First-principles data

ordered Sn2.5Ge0.5Si2C [Cm, #8], (001)-plane biaxial strain: -1%
functional: PBEsol
mean atomic volume: 21 Å^3/atom

Sc3Pd2Cu [P4/mmm]
functional: vdW-DF3-opt1
mean atomic volume: 17 Å^3/atom

C49 HfGe2, (001)-plane biaxial strain: -0.75%
functional: PET-MAD-S 1.6 (machine-learned potential)
mean atomic volume: 18 Å^3/atom
measured: unstrained HfGe2 (Cmcm): volume 18.03 Å³/atom (diffraction)

CaF2-type PtAl2
functional: PET-OMAD-S (machine-learned potential)
mean atomic volume: 17 Å^3/atom
measured: volume 17.20 Å³/atom (diffraction)